Calculated properties

tetragonal BaTiPt [P4/nmm], (101) facet, 11.6 Å thick layer by HSE06 (remark: doubtful: it includes the strain energy of another functional's geometry) → surface energy 0.9 J/m2
SrNiAl2 [R3m], (11-20) surface, 10.5 Å film by PBEsol → work function 3.6 eV
Sr2SnO4 [Cmce], W substituting for Sn, 1 in 4 by HSE06 → calculated widest gap near the Fermi level 3.149 eV, calculated gap between filled and empty levels 1.370 eV, net spin moment of the cell 2 μB, largest spin moment on one atom 1.481 μB [observed: undoped Sr2SnO4 (Cmce): optical gap = 4.6 eV (roughly, at an unstated temperature, by optical absorption)]
tetragonal Cd$_2$HgSSe$_2$ [I-4m2] by HSE06 → calculated band gap 1.0 eV
monoclinic Ga$_2$Se$_2$S$_3$ [Cm] by PET-MAD-S 1.6 (machine-learned potential) → elastic Debye temperature 272.4 K
RbMgSbBr6 [P312] by HSE06 → formation energy -1.3 eV/atom
monoclinic Sc$_8$Ru$_2$Al [Cm], tungsten substitutional on scandium (WSc) (5-fold site), 1/24 substitution by r2SCAN → substitution energy 1.9 eV
monoclinic TlHClBr [Cm] by r2SCAN (remark: doubtful: it includes the strain energy of another functional's geometry) → formation energy -0.8 eV/atom
chalcopyrite MgSiP$_2$, calcium substitutional on magnesium (CaMg), 1/10 substitution by HSE06 (remark: doubtful: it includes the strain energy of another functional's geometry) → substitution energy -0.2 eV
Ti$_2$CF$_2$ MXene, nanosheet, 3-layer by LDA (VWN) → density of states within about 0.2 eV of the Fermi level 0.364 states/eV per atom
triclinic Re$_2$SSe$_3$ [P-1], antimony substitutional on selenium (SbSe) (site 2 of 3), 1/18 substitution by HSE06+D3(BJ) (remark: doubtful: it includes the strain energy of another functional's geometry) → substitution energy 2.0 eV
Pb3SnSe3Te [P4mm], (110) surface, 15.7 Å film by HISS → calculated band gap 0.5 eV
hexagonal Ag$_3$Zn$_3$In [P6$_3$/m] by SG4 → density of states within about 0.4 eV of the Fermi level 0.247 states/eV per atom
rhombohedral Ga$_6$AlN$_3$P$_4$ [R3m], neutral phosphorus vacancy defect (VP) (site 1 of 4), 42 atoms per supercell by r2SCAN → calculated gap between filled and empty levels 0.000 eV
trigonal AgAuPdSn [P3m1] by HSE06 → calculated band gap 0.0 eV
NbOBr2 [P-1] by r2SCAN+D3(BJ) → volume 23 Å³/atom